DFT results

Gd2Mo2O7 (No. 227)
functional: r2SCAN+DMFT at 600 K, paramagnetic
largest DMFT instantaneous on-site magnetic moment (z component): 2.15 μB
maximum persistent local magnetic moment along one axis in the paramagnetic state (DMFT): 1.70 μB
E_g (DMFT, paramagnetic): 0.0 eV

LiSb3O4Cl2 (No. 38)
functional: diffusion Monte Carlo on cohesion (with LDA's fixed nodes)
DMC atomization energy per atom: 3.81 eV per atom

(1 1 0) Cu2ZrSn surface (No. 225)
functional: DFT (r2SCAN)
electron work function: 4.56 eV

B20 RuSi
functional: hybrid DFT (HSE06)
calculated smallest valence-to-conduction band separation at the same k-point: 0.83 eV
lab value: band gap = 0.26 eV (electrical transport)

Fe6CoGe (No. 166)
functional: DFT (r2SCAN)
calculated band gap: 0.00 eV

CaFeF5 (No. 14)
functional: PBEsol+DMFT at 600 K, paramagnetic
largest DMFT instantaneous on-site magnetic moment (z component): 4.83 μB
maximum persistent local magnetic moment along one axis in the paramagnetic state (DMFT): 4.81 μB
PM-phase electronic gap within DMFT: 5.5 eV

NbMn6Ge6 (No. 191)
functional: DFT (r2SCAN)
remark: the magnetic order is undecided
largest site-resolved magnetic moment: 2.42 μB
J_s: 0.00 T
absolute spin polarisation at the Fermi level: 0.00 %
E(lowest non-FM order) − E(FM): -2 meV per magnetic atom

(0 0 1) BaLu2S4 surface (No. 62)
functional: DFT (r2SCAN)
surface energy σ: 0.73 J m-2

Sc3IrC4 (No. 12)
functional: DFT (r2SCAN)
formation energy per atom: -0.62 eV per atom

ZrBe3 (No. 59)
functional: the RPA on formation and cohesion (on r2SCAN's orbitals)
remark: from hcp Zr
energy of formation from the elements within the RPA: -0.19 eV per atom

HgCdSeS (R3m), (01-18) surface
functional: r2SCAN+rVV10
surface energy σ: 0.41 J m-2

LaCuGa3 (I4mm)
functional: DFT (r2SCAN)
V/N: 19.1 Å³ per atom
lab value: volume = 19.17 Å³/atom (293 K, diffraction)

(1 0 3) TbPtGe2 surface (No. 71)
functional: DFT (r2SCAN)
surface energy σ: 1.06 J m-2

Cu7V6O19 (P-1)
functional: r2SCAN+U+rVV10
V/N: 10.6 Å³ per atom

CuAuSn (I4/mmm)
functional: r2SCAN+rVV10
V/N: 17.8 Å³ per atom

Na2AuBi2 (C2/m), (20-1) surface
functional: DFT (r2SCAN)
surface energy σ: 0.30 J m-2

Mn6SiB2 (No. 71)
functional: DFT (r2SCAN)
largest site-resolved magnetic moment: 2.95 μB
J_s: 0.00 T
absolute spin polarisation at the Fermi level: 0.00 %
E(lowest non-FM order) − E(FM): -84 meV per magnetic atom

(01-11) CaAu6Bi2 surface (No. 156)
functional: DFT (r2SCAN)
surface energy σ: 0.68 J m-2

GaGeO3 (No. 162)
functional: G0W0@r2SCAN
calculated smallest vertical QP gap minus fundamental QP gap (G₀W₀ without e–h interaction): 0.07 eV

CuAl2-type Ta2Ni (I4/mcm), (321) surface, no spin
functional: DFT (r2SCAN)
surface energy σ: 2.96 J m-2

anti-Ruddlesden-Popper Sr4Sb2O (No. 139)
functional: hybrid DFT (HSE06)
calculated smallest valence-to-conduction band separation at the same k-point: 1.69 eV

SiTe (No. 166)
functional: r2SCAN+rVV10
incompressibility: 33 GPa

CoRh (No. 123)
functional: DFT (r2SCAN)
r²SCAN-calculated μ_0M_s: 1.37 T
upper bound on (BH)_max from self-consistent r2SCAN: 371 kJ/m³

Rb2Ge2S5 (C2/c)
functional: r2SCAN+rVV10
modulus of rigidity (G): 8 GPa
tensile modulus: 20 GPa

AgMg2InTe4 (I-42m), gap: HSE06, wavelength: 589, thickness: 500
functional: r2SCAN+rVV10 with independent particles and HSE06's gap, at long wavelengths
static refractive index in the independent-particle approximation: 2.57
zero-frequency birefringence at the independent-particle level: 0.029

Be2SiC2 (No. 115)
functional: DFT (r2SCAN)
formation energy per atom: -0.05 eV per atom

FeCo4In5 (No. 123)
functional: DFT (r2SCAN)
modulus of rigidity (G): 59 GPa
tensile modulus: 148 GPa

Pd4Se (No. 114)
functional: DFT (r2SCAN)
calculated band gap: 0.00 eV
lab value: band gap = 0 eV (a metal, no gap)

SrCaAl4O8 (No. 4)
functional: DFT (r2SCAN)
incompressibility: 86 GPa

PbTi(BO3)2 (No. 148)
functional: hybrid DFT (HSE06)
calculated band gap: 3.93 eV

LaFeGe2O7 (P21/c)
functional: r2SCAN+U
calculated smallest valence-to-conduction band separation at the same k-point: 2.96 eV

SnSb2Te3 (No. 164)
functional: vdW-DF-cx
V/N: 31.1 Å³ per atom